{"compound": "Hf2SSe3", "space_group": "P3m1", "system": "+2% biaxial strain in the (0001) plane, other dimensions held", "method": "r2SCAN+rVV10", "remark": "without LO-TO splitting", "highest Γ-point phonon frequency [cm-1]": 293}
{"compound": "thortveitite-type lutetium disilicate", "method": "DFT (PBE)", "average nearest-neighbor distance at the 6-coordinate Lu site [Å]": 2.224}
{"compound": "Ru (elemental ruthenium)", "space_group": "No. 194", "method": "DFT (r2SCAN)", "remark": "without LO-TO splitting", "highest Γ-point phonon frequency [cm-1]": 230}
{"compound": "Cd3HgSe2Te2", "space_group": "No. 25", "method": "SCAN", "CBM effective mass [m_0]": 0.04}
{"compound": "WPF", "space_group": "No. 187", "method": "rev-vdW-DF2", "length of lattice vector a [Å]": 2.829, "c-axis lattice parameter [Å]": 12.96, "ρ [g/cc]": 8.642, "nearest-neighbor distance averaged over all atoms [Å]": 2.417}
{"compound": "Pb2ZrNbO6", "space_group": "No. 225", "system": "+2.4% equibiaxial strain in (001)", "method": "DFT (PBEsol)", "V/N [Å3/atom]": 14}
{"compound": "InAlPAs", "space_group": "No. 156", "method": "MACE-MPA-0 (machine-learned potential)", "remark": "without LO-TO splitting", "highest Γ-point phonon frequency [cm-1]": 359}
{"compound": "VBrCl", "space_group": "No. 8", "system": "+1% strain along [100], no Poisson relaxation", "method": "optB88-vdW", "net magnetic moment μ [Bohr magnetons per atom]": 0.0}
{"compound": "BaCaLuAsO6", "space_group": "No. 131", "system": "+1% equibiaxial strain in (001)", "method": "PET-OMat-S (machine-learned potential)", "total energy per atom referenced to zero strain [meV atom⁻¹]": 2.464, "direction-averaged in-plane stress σ_ip (positive for tension) [GPa]": 2.959}
{"compound": "orthorhombic tridymite (SiO2)", "space_group": "C2221", "system": "+2% uniaxial strain along [010], other dimensions held", "method": "PBE+D3", "remark": "doubtful", "harmonic average of the effective mass of holes over crystal directions [m_0]": 2.629}
{"compound": "Ba2PtAuAs2", "space_group": "No. 187", "method": "DFT (PBEsol)", "density of states N(E) averaged over approximately E_F ± 0.2 eV [states/eV per atom]": 0.363}
{"compound": "CuInO3", "space_group": "No. 160", "system": "-2.4% [0001] uniaxial strain", "method": "DFT (PBEsol)", "V/N [Å3/atom]": 11}
{"compound": "Hf3TiO8", "space_group": "I-42m", "system": "-1.2% uniaxial strain along [110]", "method": "PET-MAD-S 1.6 (machine-learned potential)", "V/N [Å3/atom]": 11}
{"compound": "TlGaSe2 (thallium gallium selenide)", "space_group": "No. 140", "method": "HSE06@PBE", "theoretical smallest direct gap [eV]": 0.962}
{"compound": "TiMoCo6", "space_group": "No. 187", "system": "+1.2% equibiaxial strain in (0001)", "method": "DFT (r2SCAN)", "V/N [Å3/atom]": 11}
{"compound": "CdZnGa4O8", "space_group": "No. 216", "method": "rSCAN", "remark": "doubtful: it includes the strain energy of another functional's geometry", "ΔE_f [eV atom⁻¹]": -1.9}
{"compound": "Mn2AuGa", "space_group": "No. 123", "method": "DFT (PBEsol)", "ΔE_f [eV atom⁻¹]": 0.0}
{"compound": "HfTiVTe6", "space_group": "No. 156", "method": "DFT-LDA", "theoretical band gap E_g [eV]": 0.0}
{"compound": "Ga2AlN3", "space_group": "No. 156", "system": "biaxially strained by +4.5% in the (0001) plane, cell otherwise fixed", "method": "MACE-MPA-0+D3(BJ) (machine-learned potential)", "total energy per atom referenced to zero strain [meV atom⁻¹]": 57.13, "direction-averaged in-plane stress σ_ip (positive for tension) [GPa]": 17.05}
{"compound": "NbWTe4", "space_group": "No. 187", "system": "+3.6% [1-100] uniaxial strain", "method": "rev-vdW-DF2", "average transverse strain [%]": -0.855}
{"compound": "BaTiO2S", "space_group": "No. 25", "method": "MACE-MPA-0+D3(BJ) (machine-learned potential)", "remark": "without LO-TO splitting", "highest Γ-point phonon frequency [cm-1]": 705}
{"compound": "TaNbO5", "space_group": "No. 10", "system": "biaxially strained by +2.25% in the (001) plane, cell otherwise fixed", "method": "DFT (PBEsol)", "remark": "doubtful", "harmonic average of the effective mass of holes over crystal directions [m_0]": 5.334}
{"compound": "TiO2-II", "space_group": "Pbcn", "method": "PET-OMat-S (machine-learned potential)", "V/N [Å3/atom]": 11, "lab value": "TiO2 (P42/mnm): volume 10.41 Å³/atom (diffraction)"}
{"compound": "ScBiAl2O6", "space_group": "R3", "system": "+1.6% uniaxial strain along [0001], other dimensions held", "method": "MACE-MPA-0 (machine-learned potential)", "total energy per atom referenced to zero strain [meV atom⁻¹]": 1.779, "uniaxial stress (tension positive) [GPa]": 3.273}
{"compound": "stumpflite (PtSb)", "method": "revTPSS", "density of states N(E) averaged over approximately E_F ± 0.2 eV [states/eV per atom]": 0.476}
{"compound": "LaScSn", "space_group": "No. 139", "method": "DFT (PBE)", "V/N [Å3/atom]": 30}
{"compound": "Ni4Si3Ge", "space_group": "No. 6", "system": "+2% [100] uniaxial strain", "method": "GFN1-xTB (tight binding)", "remark": "doubtful: it relaxed to a cell whose proportions differ from the given one's by over 8%", "total energy per atom referenced to zero strain [meV atom⁻¹]": 1.326, "uniaxial stress (tension positive) [GPa]": 1.451}
{"compound": "Sr2TiRuO6", "space_group": "No. 123", "system": "biaxially strained by +2.4% in the (001) plane, cell otherwise fixed", "method": "DFT (PBEsol)", "density of states N(E) averaged over approximately E_F ± 0.2 eV [states/eV per atom]": 0.384, "total energy per atom referenced to zero strain [meV atom⁻¹]": 17.71, "direction-averaged in-plane stress σ_ip (positive for tension) [GPa]": 9.778}
{"compound": "BiFeO3", "space_group": "P4mm", "system": "+3% biaxial strain in the (001) plane, other dimensions held", "method": "rev-vdW-DF2", "max. atomic spin moment m_s [μB]": 3.719, "total energy per atom referenced to zero strain [meV atom⁻¹]": 17.85, "direction-averaged in-plane stress σ_ip (positive for tension) [GPa]": 7.120, "lab value": "unstrained BiFeO3 (R3c): ordered moment 3.8 μB (for Fe, approximate)"}
{"compound": "InAuSb2", "space_group": "No. 156", "method": "DFT (PBE)", "ΔE_f [eV atom⁻¹]": 0.1}
{"compound": "InAl5N6", "space_group": "No. 156", "system": "at a pressure of 5 GPa", "method": "CHGNet 0.3.0+D3(BJ) (machine-learned potential)", "V/N [Å3/atom]": 11}
{"compound": "Ni2AgSn", "space_group": "No. 225", "method": "PET-OMat-S (machine-learned potential)", "remark": "without LO-TO splitting", "highest Γ-point phonon frequency [cm-1]": 198}